| crystal | space group | case | observed | functional | remark | result |
|---|---|---|---|---|---|---|
| BaYAlO₄ | I4mm | - | - | DFT (r2SCAN) | - | hole effective mass mh* harmonically averaged over directions 1.444 m_e; Voigt–Reuss–Hill shear modulus 76.41 GPa; polycrystalline Young's modulus (Hill) 191.1 GPa; elastic tensor component C11 233.5 GPa; elastic tensor component C12 119.9 GPa |
| Sr₂ZrTiO₆ | P4/mmm | - | - | AM05+U | doubtful | hole effective mass mh* harmonically averaged over directions 1.370 m_e |
| LiICl₂ | P6₃/mmc | at a pressure of 2 GPa | - | vdW-DF-cx | - | hole effective mass mh* harmonically averaged over directions 0.733 m_e |
| Ga₇AlTe₃Se₅ | P3m1 | - | - | TASK | - | hole effective mass mh* harmonically averaged over directions 0.500 m_e |
| BaSrCl₄ | P4/mmm | (110) biaxial strain, ε = +0.8% | - | DFT (PBEsol) | - | hole effective mass mh* harmonically averaged over directions 1.068 m_e; energy difference ΔE with respect to the unstrained lattice 0.782 meV atom⁻¹; avg. in-plane stress (+ = tension) 0.559 GPa |
| Pb₃SiO₅ | I4/mcm | - | - | DFT (PBEsol) | - | hole effective mass mh* harmonically averaged over directions 0.674 m_e |
| PbTiO₃ | Amm2 | - | - | MGGAC | - | hole effective mass mh* harmonically averaged over directions 0.465 m_e |
| Sc₂SiO₅ | Pnma | - | - | DFT (r2SCAN) | doubtful | hole effective mass mh* harmonically averaged over directions 4.645 m_e |
| InPS3Se | P1 | - | - | mTASK | - | hole effective mass mh* harmonically averaged over directions 0.927 m_e |
| Mg₂Cd₂ZnTe₅ | Cm | - | - | DFT (LDA) | - | hole effective mass mh* harmonically averaged over directions 0.274 m_e |
| NaLiH₂S₂ | Pm | - | - | DFT (PBEsol) | doubtful | hole effective mass mh* harmonically averaged over directions 0.964 m_e |
| OsN₃O₃Br | P6₃mc | - | - | HSE06+D3 | doubtful: two programs disagree under rVV10 | hole effective mass mh* harmonically averaged over directions 3.115 m_e |
| orthorhombic CsPbBr₃ | Pnma | (010) biaxial strain, ε = -1.5% | unstrained CsPbBr3 (Pnma): hole mass 0.26 m_e (angle-resolved photoelectron spectroscopy) | DFT (PBEsol) | - | hole effective mass mh* harmonically averaged over directions 1.309 m_e; energy difference ΔE with respect to the unstrained lattice 1.299 meV atom⁻¹; avg. in-plane stress (+ = tension) -0.356 GPa |
| Ba4SbBr5 | C2/m | - | - | DFT (r2SCAN) | doubtful | hole effective mass mh* harmonically averaged over directions 1.700 m_e |
| PbZrO3 | Pbam | +3% biaxial strain in the (001) plane | - | r2SCAN+rVV10 | - | hole effective mass mh* harmonically averaged over directions 0.706 m_e |
| SiF4 | C2/c | - | - | DFT (LDA) | doubtful | hole effective mass mh* harmonically averaged over directions 7.175 m_e |
| InAlSb₂ | R3m | - | - | DFT (PBEsol) | - | hole effective mass mh* harmonically averaged over directions 0.072 m_e |
| Li₃CrO₈ | I4̄2m | - | - | PBEsol+SOC | doubtful | hole effective mass mh* harmonically averaged over directions 2.510 m_e |
| CdAl₄Sb₄Se | R3m | under uniaxial strain of +1.2% in the [112̄0] direction | - | TASK | - | hole effective mass mh* harmonically averaged over directions 0.280 m_e |
| Bi₂TeO₆ | Cmce | at a pressure of 9 GPa | - | DFT (PBEsol) | - | hole effective mass mh* harmonically averaged over directions 4.105 m_e; median of the energy distribution of optical transitions 6.792 eV |
| KInP₂S₇ | C2 | at a pressure of 1 GPa | - | DFT (PBEsol) | doubtful | hole effective mass mh* harmonically averaged over directions 1.205 m_e |
| C₂H₈N₂ | P2₁/c | - | - | HSE06+D3 | doubtful | hole effective mass mh* harmonically averaged over directions 1.478 m_e |
| HgGeTeO₆ | P312 | - | - | DFT (PBEsol) | - | hole effective mass mh* harmonically averaged over directions 0.927 m_e; Voigt–Reuss–Hill shear modulus 36.72 GPa; polycrystalline Young's modulus (Hill) 100.4 GPa; elastic tensor component C11 265.4 GPa; elastic tensor component C12 140.2 GPa; elastic tensor component C13 73.12 GPa |
| Cs₂SrS₂O₈ | R3̄m | - | - | DFT (PBEsol) | doubtful | hole effective mass mh* harmonically averaged over directions 7.555 m_e |